Simulation summary

Crystal, Symmetry, Functional, Remark, Volume [Å³/atom], expt.
AlB2-type NbB2, "P6/mmm, no. 191", PET-OMat-S (machine-learned potential), -, 9.4, -
LaGeSn, I-4m2, PET-OMat-S (machine-learned potential), -, 27.8, -
ordered AlP0.25Sb0.75, "Pmm2, no. 25", PET-OMAD-S (machine-learned potential), -, 26.6, -
Zn3CdO4, Pm-3m, r²SCAN, -, 10.7, -
AlAs, "I-4m2, no. 119", GGA-PBEsol, -, 22.9, AlAs (F-43m): volume 22.67 Å³/atom (diffraction)
ordered Si0.75Ge0.25O2, "P3, no. 143", GGA-PBE, -, 16.7, -
Ga3PAs2, "Imm2, no. 44", GGA-PBEsol, -, 21.8, -
CaF2-type PtGa2, -, GGA-PBEsol, -, 17.3, volume 17.21 Å³/atom (diffraction)
ordered In0.5Al0.5N, "Pmn2_1, no. 31", DFT-LDA, -, 12.4, -
Cr2SbBr2I, "Pmm2, no. 25", DFT-LDA, -, 25.1, -
NbV3Se8, "C2/m, no. 12", r²SCAN, -, 20.4, -
Ca2N, R-3m, MACE-MPA-0 (machine-learned potential), -, 23.5, "volume 24.02 Å³/atom (298 K, diffraction)"
ScAlB10N12, "Imm2, no. 44", PET-OMAD-S+D3(BJ) (machine-learned potential), -, 9.2, -
zinc-blende GeC, -, GGA-PBE, -, 12.2, -
CSi3, "P-4m2, no. 115", PET-MAD-S 1.6 (machine-learned potential), -, 14.5, -
HfSeTe, "P3m1, no. 156", r2SCAN+D3(BJ), -, 27.9, -
RuCu, "R-3m, no. 166", GGA-PBEsol, -, 12.6, -
CuAl6, "C2/m, no. 12", EAM (force field), -, 14.9, -
α-cristobalite SiO2, -, GGA-PBE, -, 15.4, "volume 14.27 Å³/atom (296 K, diffraction)"
WS3, "Pm-3m, no. 221", GGA-PBEsol, -, 25.0, -
InGaNAs, "P3m1, no. 156", GGA-PBE, -, 19.7, -
MgZnSi2O6, "Cm, no. 8", MACE-MPA-0 (machine-learned potential), -, 9.9, -
Pb3Sn, "C2/m, no. 12", PET-OMAD-S (machine-learned potential), doubtful, 29.1, -
HfPdBi, "I4mm, no. 107", PET-OMat-S (machine-learned potential), -, 22.1, -